[LDA] In2Ga2PAs3 [#160]: volume = 24.1 Å³/atom
[PBE] FeCoB2 [#31], (100)-oriented surface, 4.5 Å slab: work function = 5.08 eV
[PBEsol] AlGa2As3 [#36]: mean electron mass = 0.06 m_e
[PBE] In2AlAs2Sb [Imm2], (010) surface, 8.7 Å film: electron affinity = 3.95 eV
[r²SCAN] ZrHfGeSiO8 [#47]: mean electron mass = 0.37 m_e
[PBEsol] IrRu2Fe6Ni3 [Cmmm] (remark: doubtful: the cell and its end members may not have kept one structure): energy of mixing from RuFe2Ni and IrFe2Ni in the P4/mmm structure = -3.033 meV/atom
[HSEsol] SnSiO4 [#82], (100)-oriented surface, 10.5 Å slab: electron affinity = 5.00 eV
[PBEsol] coesite (silica), Ag at the Si position (Ag(Si)) (site 1 of 2), substitution level 1/8: net spin moment of the cell = 1 μB, largest spin moment on one atom = 0.287 μB
[LDA] diamond (carbon), substitutional O (O(C)), substitution level 1/54 (remark: doubtful: it includes the strain energy of another functional's geometry): substitution energy = 5.08 eV
[optB88-vdW] sulvanite copper niobium sulfide [#215], neutral Nb vacancy (V(Nb)), 32 atoms per supercell, pure elements as reference: defect formation energy = 5.95 eV
[PET-OMat-S (machine-learned potential)] InGaSb2 [#31]: volume = 33.1 Å³/atom
[PBE] inverse Heusler Mn2RuSi, neutral Mn vacancy (V(Mn)) (next to 4 Mn and 4 Ru), 32 atoms per supercell, pure elements as reference (remark: doubtful: the cells may be in different spin or electronic states, so their differences needn't come from the stated change): defect formation energy = 2.34 eV
[PBE] NiFe [#166]: density of states within about 0.2 eV of the Fermi level = 0.876 states/eV per atom, mean Fermi velocity = 3.574 10⁵ m/s, spin polarisation near the Fermi level = -52.15 %, largest spin moment on one atom = 2.461 μB; vs experiment: Fe0.5Ni0.5 (alloy, Fm-3m): ordered moment 2.6 μB (for Fe, neutron diffraction and magnetometry)
[HSE06@PBE] Al3P2As [#44], (010)-oriented surface, 17.8 Å slab: electron affinity = 4.23 eV
[PBEsol] BaLu2Zr [#187], (11-20)-oriented surface, 6.9 Å slab: mean distance to the nearest neighbour = 3.199 Å, distance between the film's outermost nuclei = 7.274 Å, shortest distance between two atoms = 2.868 Å
[SCAN] AlInPAs [#6] (remark: doubtful: it includes the strain energy of another functional's geometry): energy of mixing from In2PAs and Al2PAs in the Pmn21 structure = 12.37 meV/atom
[revPBE] Zr2CN [#123], Hf at the Zr position (Hf(Zr)) (next to 2 C and 4 N), substitution level 1/16: density of states within about 0.4 eV of the Fermi level = 0.237 states/eV per atom
[PET-OMAD-S (machine-learned potential)] Ti2AgCu [#99]: volume = 15.1 Å³/atom
[HSE06@PBE] sphalerite zinc selenide, (110)-oriented surface, 6.0 Å slab: ionization energy = 6.34 eV; vs experiment: ionisation energy 6.82 eV ((110) face)
[MACE-MPA-0 (machine-learned potential)] YGaAl2O6 [#146]: energy of formation = -2.91 eV/atom
[LDA+U] Ba2SbVO6 [#6]: net moment = 0.07 μB/atom
[PBEsol] Sc3Al2N5 [#71], (010)-oriented surface, 8.9 Å slab: ionization energy = 3.96 eV
[PBEsol] Co2NiSi6 [#139], (100)-oriented surface, 3.8 Å slab: density of states within about 0.2 eV of the Fermi level = 0.528 states/eV per atom
[SevenNet-0 (machine-learned potential)] GaScN2 [#115], neutral H interstitial (H(i)), 32 atoms per supercell, pure elements as reference: defect formation energy = 0.06 eV